Calculated properties

Q: What does MN15 give for Zn₂Cd₂SSeTe₂ in P4̄, tetragonal?
A: The calculated energy band gap is 2.77 eV.

Task: estimate the PBEsol result for the point defect Si_Se in zinc blende ZnSe in F4̄3m, cubic (1 in 16) (remark: doubtful).
Answer: ΔE_sub 4.00 eV

Q: What does PET-OMat-S+D3(BJ) (machine-learned potential) give for Sm₂OS₂ in P2₁/c, monoclinic?
A: The cell volume per atom is 20.2 Å³/atom.

Task: estimate the PBEsol result for the (110) surface of RhSn4 in I41/acd (6.6 Å film).
Answer: specific surface energy 0.82 J/m^2

Q: What does LDA give for a (110) film of InMnI₃ (about 8 Å thick (on the ordered crystal's own axes), with Cl for the outermost I)?
A: The CBM depth below vacuum is 4.34 eV.

Task: estimate the r2SCAN+D3(BJ)-ATM result for the point defect P_Te (4-fold site) in Nb₃Sb₂Te₅ in I4̄3m, cubic (1 in 20).
Answer: ΔE_sub 1.36 eV

Q: What does PBEsol give for Ti₂Ta₂Ru₃Cu(112̄0) in R3m, rhombohedral (8.7 Å film)?
A: The specific surface energy is 2.33 J/m^2.

Q: What does LDA give for the point defect V_Ti⁰ (6-fold site) in Ti₃GeN₂ in P6₃/mmc, hexagonal (48-atom cell)?
A: The DOS near E_F (about ±0.4 eV) is 0.480 states/eV per atom.

Q: What does HLE16 give for KBiSe₂(112̄0) in R3m, rhombohedral (8.4 Å film)?
A: The calculated minimum direct band gap is 2.376 eV.
When bulk KBiSe2 (alloy, Fm-3m) is measured, the band gap is 0.84 eV (diffuse reflectance).

Q: What does PBEsol give for the point defect Ba_La in La₂AuIn₈ in P4/mmm, tetragonal (1 in 8)?
A: The unit-cell parameter a is 4.783 Å, the lattice constant c is 12.27 Å, the avg. dopant–NN distance (13 neighbors) is 3.408 Å and the ΔV_atom/V_atom is 0.978 %.

Task: estimate the r2SCAN+SOC result for Sr₂Pt₂Al₃ in C2/m, monoclinic (remark: doubtful: it includes the strain energy of another functional's geometry).
Answer: formation energy per atom -0.89 eV/atom

Q: What does r²SCAN give for ScTe₄(101) in P4/mcc, tetragonal (9.7 Å film)?
A: The specific surface energy is 0.22 J/m^2.

Q: What does optB88-vdW give for HfMoN in P4/nmm, tetragonal (remark: doubtful: it includes the strain energy of another functional's geometry)?
A: The formation energy per atom is -1.43 eV/atom.

Q: What does r²SCAN give for YGaSe₂ in R3m, rhombohedral?
A: The bulk elastic modulus is 39 GPa.

Q: What does PBEsol give for the point defect Ag_Au in Mg₃Au in P31m, trigonal (1 in 18)?
A: The DOS near E_F (about ±0.4 eV) is 0.292 states/eV per atom.

Q: What does r2SCAN+SOC give for the point defect Ge_P in In₄NP₂As in Pmm2, orthorhombic (1 in 8)?
A: The DOS near E_F (about ±0.4 eV) is 0.167 states/eV per atom.

Q: What does PBEsol give for TiCu₃Al₂ in P6₃/mmc, hexagonal?
A: The DOS near E_F (about ±0.4 eV) is 0.465 states/eV per atom, the Voigt–Reuss–Hill shear modulus is 64.89 GPa, the Young's modulus (Voigt–Reuss–Hill average) is 168.4 GPa, the stiffness matrix element C11 is 244.4 GPa, the stiffness matrix element C12 is 118.4 GPa and the stiffness matrix element C13 is 73.52 GPa.

Q: What does r2SCAN+D4 give for Cs₃Rb₂AuBi₂ in R3̄m, rhombohedral?
A: The cell volume per atom is 44.8 Å³/atom.

Q: What does OFR2 give for the point defect V_Pd⁰ (next to 4 Nb and 8 Pd) in CaNbPd₆ in P4/mmm, tetragonal (32-atom cell, from the pure elements) (remark: doubtful: it includes the strain energy of another functional's geometry)?
A: The formation enthalpy is 1.98 eV.

Task: estimate the optB86b-vdW result for TaTiCu₃Ga in Amm2, orthorhombic (remark: doubtful: it includes the strain energy of another functional's geometry).
Answer: enthalpy of mixing ΔH_mix from the Cmmm end members Ti₂Cu₃Ga and Ta₂Cu₃Ga 16.42 meV atom⁻¹

Task: estimate the HSE06 result for MnVCrWO₈ in Cmm2, orthorhombic.
Answer: net spin moment 0.67 Bohr magnetons per atom

Task: estimate the PBEsol result for Np₂Rh₂In(100) in P4/mbm, tetragonal (3.7 Å film) (remark: doubtful: differences from other cells or methods may come from unequal k-meshes, smearings or other settings).
Answer: largest single-site spin moment (m_max) 3.402 μB

Task: estimate the r2SCAN+SOC result for the point defect V_Sb⁰ (site 8 of 8) in In₅Al₃Sb₈ in Pm, monoclinic (32-atom cell, from the pure elements) (remark: doubtful: it includes the strain energy of another functional's geometry).
Answer: formation enthalpy 2.62 eV

Task: estimate the r2SCAN+SOC result for Zr₃TaC₂N₂(112̄0) in R3̄m, rhombohedral (6.4 Å film).
Answer: WF 3.25 eV

Task: estimate the MACE-MPA-0 (machine-learned potential) result for MgZr₃N₄(100) in I4/mmm, tetragonal (6.8 Å film).
Answer: specific surface energy 1.39 J/m^2

Task: estimate the rVV10 result for a sheet of HfNbSn2S8 in Pm (2 layers).
Answer: cleavage energy E_cl 0.39 J/m^2

Q: What does PBEsol give for the point defect Cu_Zn (site 2 of 2) in HZn₂BO₄ in P2₁, monoclinic (1 in 8)?
A: The ΔE_sub is 2.54 eV.

Task: estimate the r2SCAN+rVV10 result for BaY₂NiO₅(100) in Immm, orthorhombic (7.5 Å film) (remark: not the ground state).
Answer: CBM depth below vacuum 1.98 eV

Task: estimate the MS0 result for a sheet of In₂SiS₃ in P1̄, triclinic (2 layers).
Answer: calculated minimum direct band gap 2.240 eV

Q: What does r²SCAN give for a neutral Ga vacancy (site 1 of 6) in Ga3AlN2Sb2 in P1 (32-atom cell)?
A: The maximum host-atom displacement Δr_max is 0.872 Å.

Task: estimate the r²SCAN result for a (11-20) film of KZnP (about 10 Å thick (on the ordered crystal's own axes)).
Answer: CBM depth below vacuum 2.31 eV

Q: What does HSE06 give for the (001) surface of orthorhombic CaZrO3 in Pnma (8.3 Å film)?
A: The calculated minimum direct band gap is 5.287 eV.